Calculated properties

| compound | space group | system | functional | remark | volume per atom [A^3/atom] | observed |
|---|---|---|---|---|---|---|
| Ru3RhSn8 | #89 | - | TM | - | 19.2 | - |
| FeV | Pm-3m | -3% biaxial strain in the (001) plane | r²SCAN | doubtful | 12.1 | unstrained FeV (Pm-3m): volume 12.32 Å³/atom (diffraction) |
| silicon mononitride | #58 | - | vdW-DF2 | - | 13.0 | - |
| Cr2Co | #227 | - | mBEEF | - | 10.9 | - |